Computed values

Calculations on cubic cesium lead tribromide with r²SCAN+rVV10 yield a bandgap pressure coefficient α$_P$ of -190 meV/GPa, a calculated hydrostatic deformation potential of the gap (dE_g/dlnV) of 4.38 eV, a calculated rate of change of the minimum vertical gap with the natural logarithm of volume of 4.38 eV and a bulk modulus (K) of 23.0 GPa. Measurements on CsPbBr3 (orange 3D perovskite, Pnma) find a bulk modulus of 15 GPa (single crystal, high-pressure single-crystal XRD).
With r²SCAN+U, we obtain for trigonal LaInMo$_2$O$_8$ (No. 164) a bandgap pressure coefficient α$_P$ of -306 meV/GPa, a calculated hydrostatic deformation potential of the gap (dE_g/dlnV) of 8.90 eV, a calculated rate of change of the minimum vertical gap with the natural logarithm of volume of 8.90 eV and a bulk modulus (K) of 29.1 GPa.
With r²SCAN+U, we obtain for CuNiGaF6 (P-31c) a bandgap pressure coefficient α$_P$ of -17.5 meV/GPa, a calculated hydrostatic deformation potential of the gap (dE_g/dlnV) of 1.10 eV, a calculated rate of change of the minimum vertical gap with the natural logarithm of volume of 1.06 eV, a d ln μ/d ln V of the magnetic moment μ of 0.07 and a bulk modulus (K) of 62.7 GPa.
Calculations on monoclinic La$_3$Al$_2$TiO$_9$ (No. 12) with r²SCAN+U yield a bandgap pressure coefficient α$_P$ of -15.1 meV/GPa, a calculated hydrostatic deformation potential of the gap (dE_g/dlnV) of 3.03 eV, a calculated rate of change of the minimum vertical gap with the natural logarithm of volume of 2.54 eV, a d ln μ/d ln V of the magnetic moment μ of 0.21 and a bulk modulus (K) of 200 GPa.
Calculations on Sr4MgSi2N6 (Fddd) with r²SCAN yield a bandgap pressure coefficient α$_P$ of 58.5 meV/GPa, a calculated hydrostatic deformation potential of the gap (dE_g/dlnV) of -5.46 eV, a calculated rate of change of the minimum vertical gap with the natural logarithm of volume of -5.36 eV and a bulk modulus (K) of 93.3 GPa.
With r²SCAN, we obtain for cubic ZnSc$_2$O$_4$ (No. 227) a bandgap pressure coefficient α$_P$ of 12.2 meV/GPa, a calculated hydrostatic deformation potential of the gap (dE_g/dlnV) of -2.01 eV, a calculated rate of change of the minimum vertical gap with the natural logarithm of volume of -2.01 eV and a bulk modulus (K) of 165 GPa.
Calculations on monoclinic FeNbTe$_3$ (No. 11) with r²SCAN+rVV10 yield a bandgap pressure coefficient α$_P$ of -46.5 meV/GPa, a calculated hydrostatic deformation potential of the gap (dE_g/dlnV) of 1.15 eV, a calculated rate of change of the minimum vertical gap with the natural logarithm of volume of 1.43 eV, a d ln μ/d ln V of the magnetic moment μ of 0.63 and a bulk modulus (K) of 24.8 GPa.
Calculations on TeS (P212121) with r²SCAN+rVV10 yield a bandgap pressure coefficient α$_P$ of -343 meV/GPa, a calculated hydrostatic deformation potential of the gap (dE_g/dlnV) of 2.94 eV, a calculated rate of change of the minimum vertical gap with the natural logarithm of volume of 2.55 eV and a bulk modulus (K) of 8.6 GPa.
Calculations on orthorhombic Ca$_7$HfN$_6$ (No. 72) with r²SCAN yield a bandgap pressure coefficient α$_P$ of 24.7 meV/GPa, a calculated hydrostatic deformation potential of the gap (dE_g/dlnV) of -2.06 eV, a calculated rate of change of the minimum vertical gap with the natural logarithm of volume of -1.26 eV and a bulk modulus (K) of 83.3 GPa.
Calculations on rhombohedral CaMgSe$_2$ (No. 166) with r²SCAN yield a bandgap pressure coefficient α$_P$ of -40.9 meV/GPa, a calculated hydrostatic deformation potential of the gap (dE_g/dlnV) of 2.39 eV, a calculated rate of change of the minimum vertical gap with the natural logarithm of volume of -5.69 eV and a bulk modulus (K) of 58.5 GPa.
Calculations on monoclinic WP$_3$O$_9$ (No. 9) with r²SCAN+U yield a bandgap pressure coefficient α$_P$ of 3.4 meV/GPa, a calculated hydrostatic deformation potential of the gap (dE_g/dlnV) of -0.17 eV, a calculated rate of change of the minimum vertical gap with the natural logarithm of volume of 0.87 eV, a d ln μ/d ln V of the magnetic moment μ of 0.00 and a bulk modulus (K) of 49.4 GPa.
With r²SCAN+rVV10, we obtain for orthorhombic Ba$_2$BiFeS$_5$ (No. 62) a bandgap pressure coefficient α$_P$ of -59.5 meV/GPa, a calculated hydrostatic deformation potential of the gap (dE_g/dlnV) of 2.04 eV, a calculated rate of change of the minimum vertical gap with the natural logarithm of volume of 1.86 eV, a d ln μ/d ln V of the magnetic moment μ of 0.12 and a bulk modulus (K) of 34.3 GPa.
With r²SCAN+rVV10, we obtain for tetragonal Cs$_3$ZnBr$_5$ (No. 140) a bandgap pressure coefficient α$_P$ of 112 meV/GPa, a calculated hydrostatic deformation potential of the gap (dE_g/dlnV) of -1.61 eV, a calculated rate of change of the minimum vertical gap with the natural logarithm of volume of -1.50 eV and a bulk modulus (K) of 14.4 GPa.
Calculations on Bi5O7I (C2/m) with r²SCAN+rVV10 yield a bandgap pressure coefficient α$_P$ of -19.9 meV/GPa, a calculated hydrostatic deformation potential of the gap (dE_g/dlnV) of 0.85 eV and a bulk modulus (K) of 42.4 GPa.
Calculations on beta-magnesium diphosphate (No. 12) with r²SCAN yield a bandgap pressure coefficient α$_P$ of 58.5 meV/GPa, a calculated hydrostatic deformation potential of the gap (dE_g/dlnV) of -7.50 eV, a calculated rate of change of the minimum vertical gap with the natural logarithm of volume of -5.93 eV and a bulk modulus (K) of 128 GPa.
Calculations on Lu$_3$Al$_5$O$_{12}$ garnet with r²SCAN yield a bandgap pressure coefficient α$_P$ of -5.0 meV/GPa, a calculated hydrostatic deformation potential of the gap (dE_g/dlnV) of 0.98 eV, a calculated rate of change of the minimum vertical gap with the natural logarithm of volume of 0.27 eV and a bulk modulus (K) of 194 GPa. As measured, it has a bulk modulus of 189 GPa (single crystal, from single-crystal elastic constants).
With r²SCAN+U, we obtain for Sr2TiMoO6 (C2/m) a bandgap pressure coefficient α$_P$ of -6.3 meV/GPa, a calculated hydrostatic deformation potential of the gap (dE_g/dlnV) of 1.13 eV, a calculated rate of change of the minimum vertical gap with the natural logarithm of volume of -0.06 eV, a d ln μ/d ln V of the magnetic moment μ of 0.29 and a bulk modulus (K) of 180 GPa.
With r²SCAN, we obtain for hexagonal barium hydride a bandgap pressure coefficient α$_P$ of 62.3 meV/GPa, a calculated hydrostatic deformation potential of the gap (dE_g/dlnV) of -1.96 eV, a calculated rate of change of the minimum vertical gap with the natural logarithm of volume of 0.72 eV and a bulk modulus (K) of 31.4 GPa.
Calculations on rhombohedral lithium hexafluoroarsenate (LiAsF$_6$) (No. 148) with r²SCAN yield a bandgap pressure coefficient α$_P$ of 69.4 meV/GPa, a calculated hydrostatic deformation potential of the gap (dE_g/dlnV) of -1.40 eV, a calculated rate of change of the minimum vertical gap with the natural logarithm of volume of -1.87 eV and a bulk modulus (K) of 20.2 GPa.
With r²SCAN+rVV10, we obtain for monoclinic MnTiS$_4$ (No. 10) a bandgap pressure coefficient α$_P$ of -87.5 meV/GPa, a calculated hydrostatic deformation potential of the gap (dE_g/dlnV) of 2.63 eV, a calculated rate of change of the minimum vertical gap with the natural logarithm of volume of 2.73 eV, a d ln μ/d ln V of the magnetic moment μ of 0.22 and a bulk modulus (K) of 30.1 GPa.
Calculations on triclinic Pb$_3$P$_4$O$_{13}$ (No. 2) with r²SCAN yield a bandgap pressure coefficient α$_P$ of 48.0 meV/GPa, a calculated hydrostatic deformation potential of the gap (dE_g/dlnV) of -2.77 eV and a bulk modulus (K) of 57.6 GPa.
With r²SCAN+U, we obtain for monoclinic Sr$_2$CrMoO$_6$ (No. 12) a bandgap pressure coefficient α$_P$ of -3.7 meV/GPa, a calculated hydrostatic deformation potential of the gap (dE_g/dlnV) of 0.66 eV, a calculated rate of change of the minimum vertical gap with the natural logarithm of volume of 0.66 eV, a d ln μ/d ln V of the magnetic moment μ of 0.38 and a bulk modulus (K) of 178 GPa.
With r²SCAN+rVV10, we obtain for Sn2SeS3 (Cm) a bandgap pressure coefficient α$_P$ of -6.7 meV/GPa, a calculated hydrostatic deformation potential of the gap (dE_g/dlnV) of 0.16 eV, a calculated rate of change of the minimum vertical gap with the natural logarithm of volume of -0.68 eV and a bulk modulus (K) of 24.7 GPa.
With r²SCAN, we obtain for DyMoO4F (P21/c) (remark: 4f levels left out) a bandgap pressure coefficient α$_P$ of 4.8 meV/GPa, a calculated hydrostatic deformation potential of the gap (dE_g/dlnV) of -0.45 eV, a calculated rate of change of the minimum vertical gap with the natural logarithm of volume of -0.43 eV and a bulk modulus (K) of 93.7 GPa.